Cd4SSeTe2 in I-42m, tetragonal by DFT-HSE06 -> calculated minimum direct energy gap 1.348 eV, hole effective mass (harmonic mean over directions) 0.263 m0
Ba2NF in R-3m by MVS -> calculated minimum direct energy gap 1.315 eV
InSiP in R3m, rhombohedral by TASK -> calculated minimum direct energy gap 1.583 eV
RbAgH2I4 in I222 by DFT-HSE06 -> calculated minimum direct energy gap 3.984 eV
Cu4SnSiS6 in Cm, monoclinic, biaxially strained by -2.4% in the (001) plane by DD-PBE0 -> calculated minimum direct energy gap 1.226 eV [lab value: unstrained Cu2Sn0.5Si0.5S3 (alloy, Cc): band gap 1.4 eV]
In3PAsSb in Imm2, orthorhombic by r²SCAN50 -> calculated minimum direct energy gap 2.475 eV
GaNbO4 in C2/m, +1.5% biaxial strain in the (001) plane by DD-PBE0 -> calculated minimum direct energy gap 5.939 eV
LaInO3 in P6_3/mmc, hexagonal, biaxially strained by +2.4% in the (0001) plane, cell otherwise fixed by M06 -> calculated minimum direct energy gap 4.017 eV
Ca2MgTe3 in P-3m1 by DFT-PBEsol -> calculated minimum direct energy gap 2.389 eV
CdInPS in R3m, rhombohedral, uniaxially strained by +2.4% along [0001], zero transverse strain by PBEsol0 -> calculated minimum direct energy gap 1.898 eV
Rb2Cu2SSe in Amm2, orthorhombic by HISS+SOC -> calculated minimum direct energy gap 3.052 eV
PbCdBr2I2 in C2/m, monoclinic, shear strain of +2.25% between the [010] and [001] directions by evGW0@r²SCAN -> calculated minimum direct energy gap 4.186 eV
SrPbSO6 in P312, trigonal, in the SrGeSO6 lattice by DSH -> calculated minimum direct energy gap 6.281 eV
Sc2GaN3 in I4/mmm, tetragonal, biaxially strained by -1% in the (001) plane by EV93 -> calculated minimum direct energy gap 0.680 eV
Zn3S2Se in P3m1, trigonal, biaxially strained by +3% in the (0001) plane by GW (G0W0@PBE) -> calculated minimum direct energy gap 2.574 eV
Li5YO4 in C2/m, monoclinic by r²SCAN+D3(BJ) -> calculated minimum direct energy gap 2.297 eV